compound  symmetry  system  functional  remark  result  observed
PbMg3SeTe3  Pmm2  -  r²SCAN  -  volume 35.0 Å³ per atom  -
CaRh3GaGe  P-6m2  -  GGA-PBEsol  without LO-TO splitting  highest zone-center phonon frequency 299 cm⁻¹  -
RbKTl2Cl4  P2/m  -  GGA-PBEsol  -  shear modulus (Hill average) 8.40 GPa; Young's modulus (Hill average) 22.14 GPa; Poisson's ratio (Hill average) 0.317; longitudinal speed of sound in a polycrystal 2.690 km/s; transverse speed of sound in a polycrystal 1.392 km/s; elastic Debye temperature 145.7 K  -
wurtzite CdSe  P6_3mc  -0.75% uniaxial strain along [11-20]  GGA-PBEsol  -  volume 28.1 Å³ per atom  unstrained CdSe (P63mc): volume = 28.05 Å³/atom (diffraction)
Pb2Ge3  R3m  on the lattice of Sn2Ge3  HSE  -  density of states within about 0.2 eV of the Fermi level 0.063 states/eV per atom  -
LiBeP  P4/nmm  +1.5% uniaxial strain along [001], other dimensions held  PBEsol+D3(BJ)  -  mean electron effective mass 0.31 electron masses  -
TaMoN2  Pmm2  -  GGA-PBEsol  -  formation energy -0.92 eV per atom  -
HfSi3C4  P-4m2  -  DD-RSH-CAM  -  computed band gap 1.52 eV  -